DFT results

crystal  symmetry  case  method  remark  result  measured
Ba$_2$PbS$_3$  P-3m1  -  SCAN+rVV10  doubtful  harmonic mean of the directional hole effective masses 0.932 mₑ  -
Ga$_2$Al$_3$P$_4$As  Imm2  +2.4% biaxial strain in the (010) plane  r²SCAN  -  softest optical mode frequency at q = 0 (negative if unstable) 80.81 1/cm; direction-averaged optical dielectric constant 8.446; n$_∞$ (orientational average) 2.906  -
NbVO$_5$  Pmn2$_1$  -  HSE06+D3(BJ)  -  transverse wave speed c$_T$ in a polycrystalline solid 3.369 km s⁻¹; θ$_D$^el 480.6 K  -
Hg$_3$Zn$_3$S$_4$Se$_2$  P3m1  -  GGA-PBEsol  -  elastic stiffness c33 118.5 GPa; elastic stiffness c44 18.29 GPa; VRH Poisson's ratio 0.349; longitudinal sound velocity v$_l$ (polycrystalline) 3.763 km s⁻¹; transverse wave speed c$_T$ in a polycrystalline solid 1.813 km s⁻¹; θ$_D$^el 212.6 K  -
Zr$_2$Pt  Immm  -  HSE  -  formation energy -0.82 eV/atom  -
CdPbPAs  I212121  -  GGA-PBEsol  -  volume per atom 28.0 Å^3/atom  -
KNa2BP2  I4/mmm  -  PET-OMat-S (machine-learned potential)  without LO-TO splitting  highest Γ-point phonon frequency 1125 1/cm  -
MnCo$_2$In$_3$  Cmmm  -  SevenNet-l3i5 (machine-learned potential)  -  formation energy 0.01 eV/atom  -
CsLiMnTe$_2$  I-4m2  +0.8% biaxial strain in the (001) plane  MS-B86bl  not the ground state  volume per atom 35.2 Å^3/atom  -
CrWSi$_4$  F222  -  optB88-vdW  doubtful: the cell and its end members may not have kept one structure  CrSi$_2$–WSi$_2$ mixing energy (Fddd endmembers as reference) 21.34 meV/atom  -
Sr$_2$CaBN$_3$  P4/mmm  -  GGA-PBEsol  -  elastic stiffness c33 105.2 GPa; elastic stiffness c44 10.19 GPa; VRH Poisson's ratio 0.346  -
Rb$_5$AuI$_4$  I4/mmm  -  PET-MAD-S 1.6+D3(BJ) (machine-learned potential)  -  formation energy -1.57 eV/atom  -
Pd4Ni  I4/mmm  -  HSE  -  formation energy -0.17 eV/atom  -
K$_2$AlInO$_4$  P2/m  -  r²SCAN  -  calculated energy band gap 3.49 eV  -
SrMgAsO4F  C2/c, monoclinic  -  r²SCAN  -  volume per atom 13.0 Å^3/atom  -
K$_2$H$_2$IBr$_3$  P3m1  -  GGA-PBEsol  -  formation energy -1.06 eV/atom  -
NbCoCuAl  F-43m  -  TPSS  -  volume per atom 13.3 Å^3/atom  -
LaLuCu$_2$O$_2$Te$_2$  P4mm  -  HISS  -  calculated direct band gap 2.557 eV  -
Ga$_2$SbS$_4$  I4/m  +0.8% biaxial strain in the (001) plane  HSE  -  volume per atom 24.7 Å^3/atom  -
δ-Pd$_2$Al$_3$  -  -  LDA (VWN)  -  DOS within ~0.2 eV of E$_F$ 0.235 states/eV per atom  -
Mg$_3$N$_2$  P6$_3$/mmc  -1.5% biaxial strain in the (0001) plane  r²SCAN  -  calculated direct band gap 1.981 eV  unstrained Mg3N2 (anti-bixbyite, Ia-3): band gap = 2.8 eV
YBiV2O8  I-4m2  -  r²SCAN  -  direction-averaged lattice contribution to the thermal conductivity at 300 K 3.620 W/(m·K); κ$_L$ (⊥ c, 300 K) 3.231 W/(m·K); c-axis lattice thermal conductivity at 300 K 4.401 W/(m·K); directionally averaged lattice thermal conductivity at 300 K without isotope scattering 3.622 W/(m·K)  -
hexagonal La2O3  P-3m1  +2.4% biaxial strain in the (10-10) plane  rVV10  -  calculated energy band gap 3.70 eV  unstrained La2O3 (P-3m1): band gap = 5.4 eV (single crystal, optical absorption edge)
Ca$_3$Hf$_2$ZrO$_9$  Cmmm  -  GGA-PBEsol  -  formation energy -3.24 eV/atom  -